First-principles data

PBEsol run on InCoMn₂ (F4̄3m) (remark: not the ground state) finished: magnetic moment = 1.93 μB per atom [measured: saturation moment per atom = 0.475 μB (polycrystal, 5 K, SQUID)]
rVV10 run on BSe (boron monoselenide), 2D sheet, double layer, interlayer rotation 180°, Se at the B top site finished: calculated energy gap = 2.25 eV
r2SCAN run on MoN₂ (molybdenum dinitride) (P6̄m2) finished: mean atomic volume = 9.5 A^3/atom
PET-MAD-S 1.6 (machine-learned potential) run on BiBaN₃ (Pm3̄m) finished: ΔHf = 0.74 eV atom⁻¹